Task: estimate the r²SCAN+rVV10 result for Rb₂AgBi (Cmcm).
Answer: average volume per atom 38.4 Å³/atom

Q: What does r²SCAN+rVV10 give for Au2Bi3 (P21/m)?
A: The average volume per atom is 27.8 Å³/atom.

Task: estimate the r²SCAN+rVV10 result for CuSnSbTe₃ (P2₁/m).
Answer: average volume per atom 29.5 Å³/atom

Task: estimate the r2SCAN meta-GGA result for Na₃Np₃SnS₈ (R3̄m).
Answer: average volume per atom 24.9 Å³/atom

Q: What does r²SCAN+rVV10 give for AsF₅ (I4/m)?
A: The average volume per atom is 12.2 Å³/atom.
Experimentally, AsF5 (P63/mmc) has a volume of 15.42 Å³/atom (diffraction).

Task: estimate the r2SCAN meta-GGA result for MgMnCrS₄ (C2/c).
Answer: average volume per atom 19.1 Å³/atom

Task: estimate the r2SCAN meta-GGA result for LaCu₄GeP₂ (P4/nmm).
Answer: average volume per atom 15.8 Å³/atom

Task: estimate the r2SCAN meta-GGA result for Ba₂Mg₅Ag₅ (Pmmm).
Answer: average volume per atom 24.9 Å³/atom

Q: What does r2SCAN meta-GGA give for K₃IrO₃ (P6₃/mmc)?
A: The average volume per atom is 21.5 Å³/atom.

Q: What does r2SCAN meta-GGA give for TlAg2CuF8 (I-4)?
A: The average volume per atom is 13.2 Å³/atom.

Task: estimate the r2SCAN meta-GGA result for SrAgAu2Zn (I-4m2).
Answer: average volume per atom 22.1 Å³/atom

Task: estimate the r²SCAN+rVV10 result for C₃₂H₂₄Cl₂Cu₂N₄O₆ (P1̄).
Answer: average volume per atom 10.0 Å³/atom

Q: What does r²SCAN+rVV10 give for Fr2CuAsCl6 (Fm-3m)?
A: The average volume per atom is 26.1 Å³/atom.

Task: estimate the r²SCAN+rVV10 result for La₄GeAs₂ (I4̄2d).
Answer: average volume per atom 28.1 Å³/atom

Q: What does r2SCAN meta-GGA give for Li₃PaTi₄O₁₂ (Im3̄)?
A: The average volume per atom is 10.1 Å³/atom.

Task: estimate the r2SCAN meta-GGA result for K₂YbHgF₆ (C2).
Answer: average volume per atom 18.2 Å³/atom